Simulation summary

- Ba₃Pt₃Al₂ (P6̄2m, no. 189): vdW-DF3-opt2 volume 28 Å³ per atom
- CuGaSi₂N₄ (Pc, no. 7): r²SCAN+rVV10 volume 10 Å³ per atom
- Sc₆Sb₂TeI₆ (P3̄m1, no. 164): r2SCAN volume 32 Å³ per atom
- MgZn₂O₃ (Cmc2₁, no. 36): r2SCAN volume 12 Å³ per atom
- YCu2Zn (P63/mmc): r2SCAN volume 17 Å³ per atom
- HfNb₂CN₂ (P3̄m1, no. 164): r2SCAN volume 11 Å³ per atom
- (SF₃)(BF₄) (I23, no. 197): r²SCAN+rVV10 volume 25 Å³ per atom [experiment: (SF3)(BF4) (Pnma): volume = 13.77 Å³/atom (diffraction)]
- ZrNb₂WO₁₀ (P1, no. 1): r2SCAN volume 13 Å³ per atom
- Cs₂AgAlBr₆ (Fm3̄m, no. 225): HSE06 volume 32 Å³ per atom
- Cu3Fe4AuO8 (R-3m): r²SCAN+U volume 12 Å³ per atom
- Nb3Be2Ge2 (Immm): PBEsol volume 14 Å³ per atom
- AgAlTeSe (I2₁2₁2₁, no. 24): r²SCAN+rVV10 volume 27 Å³ per atom
- MgBeSiS₄ (I4̄, no. 82): r2SCAN volume 20 Å³ per atom
- W₃Ir (P6₃/mmc, no. 194): r2SCAN volume 16 Å³ per atom
- LaNbO₄ (I4₁/a, no. 88): r2SCAN volume 14 Å³ per atom [experiment: LaNbO4 (C2/c): volume = 13.85 Å³/atom (diffraction)]
- CoTe (F4̄3m, no. 216): r²SCAN+rVV10 volume 26 Å³ per atom
- MgBeS2 (I-42d): HSEsol volume 18 Å³ per atom
- HfSi₂ (Fddd, no. 70): PBEsol volume 16 Å³ per atom [experiment: HfSi2 (Cmcm): volume = 16.23 Å³/atom (diffraction)]
- PbReO₄F (P1̄, no. 2): r²SCAN+rVV10 volume 16 Å³ per atom
- BiIr₂SbS₂ (P2₁, no. 4): r2SCAN volume 19 Å³ per atom
- YRhC (P42/mmc): r2SCAN volume 16 Å³ per atom
- Ca3Sb2 (P213): r²SCAN+rVV10 volume 38 Å³ per atom
- Bi₇Ga₂O₁₁ (Aem2, no. 39): r2SCAN volume 17 Å³ per atom
- TmZnGa (P6₃mc, no. 186): r2SCAN volume 19 Å³ per atom
- VSi₂ (F222, no. 22): r2SCAN volume 12 Å³ per atom [experiment: VSi2 (P6422): volume = 12.82 Å³/atom (diffraction)]
- ordered Sc₀.₂₅Al₀.₇₅N (P3m1, no. 156): r2SCAN volume 11 Å³ per atom
- Ca₂LaGeN (P4/mbm, no. 127): r2SCAN volume 23 Å³ per atom
- YNb3O6 (P-62m): HSE06 volume 13 Å³ per atom
- BaHfSe₃ (Pbca, no. 61): r²SCAN+rVV10 volume 28 Å³ per atom
- BaCo₂Al₉ (P6/mmm, no. 191): r2SCAN volume 18 Å³ per atom
- BaGe₂Te₃Se₂ (Fd3̄m, no. 227): r²SCAN+rVV10 volume 32 Å³ per atom
- cubic GeTe: r2SCAN volume 27 Å³ per atom [experiment: volume = 26.81 Å³/atom (diffraction)]